monoclinic Co2Sb2O5 in P2_1/c | r²SCAN+U+rVV10 | average volume per atom 14.9 A^3/atom
NaSnBr3 in R3c | r²SCAN+rVV10 | average volume per atom 32.4 A^3/atom
orthorhombic BiPtTiO6 in P2_12_12_1 | HSE06+D3 | average volume per atom 11.7 A^3/atom
orthorhombic Ti2NbMo in Imm2 | r2SCAN | average volume per atom 16.7 A^3/atom
rhombohedral Cu7O3 in R-3 | r2SCAN | average volume per atom 12.4 A^3/atom
hexagonal Ni6AlSi in P-6m2 | r2SCAN | average volume per atom 10.7 A^3/atom
monoclinic Zn2GaO2(AsO4) in P2_1/m | r²SCAN+rVV10 | average volume per atom 10.7 A^3/atom
BaZrSnO5 in Cm | r2SCAN | average volume per atom 14.6 A^3/atom
Ra2SiO4 in P-3m1 | r2SCAN | average volume per atom 18.3 A^3/atom
monoclinic FeOsO4 in P2/c | r2SCAN | average volume per atom 11.9 A^3/atom
triclinic GaNbSbO5 in P-1 | r²SCAN+rVV10 | average volume per atom 12.7 A^3/atom
tetragonal Mg5CBi2 in P4/mmm | r²SCAN+rVV10 | average volume per atom 23.0 A^3/atom
cubic Si3As2S3 in Fm-3m | r²SCAN+rVV10 | average volume per atom 30.5 A^3/atom
hexagonal CsCuNi3O8 in P6_3/mmc | r²SCAN+U | average volume per atom 15.3 A^3/atom
triclinic Y3TiO6 in P1 | r²SCAN+U | average volume per atom 13.5 A^3/atom
monoclinic Re(NH3)2O(OH)2·2H2O in C2 | HSE06+D3 | average volume per atom 7.3 A^3/atom
1T'''-molybdenum(IV) sulfide | r²SCAN+rVV10 | average volume per atom 18.5 A^3/atom; vs expt.: MoS2 (R3m): volume = 17.73 Å³/atom (diffraction)
tetragonal CuInGe2P4 in I-42m | r²SCAN+rVV10 | average volume per atom 20.4 A^3/atom
LaHfSbO5 in P21/c | r²SCAN+rVV10 | average volume per atom 14.2 A^3/atom
SiBr4 in Pbcn | r2SCAN | average volume per atom 37.0 A^3/atom; vs expt.: SiBr4 (P21/c): volume = 33.91 Å³/atom (147 K, diffraction)
triclinic LaMg2GaO5 in P1 | r2SCAN | average volume per atom 11.1 A^3/atom
trigonal YHfGe2N5 in P3m1 | r2SCAN | average volume per atom 12.1 A^3/atom
Ba3As2 in P-3m1, no spin | r2SCAN | average volume per atom 38.2 A^3/atom
trigonal LiCaFeF6 in P-31c | HSE06 | average volume per atom 12.5 A^3/atom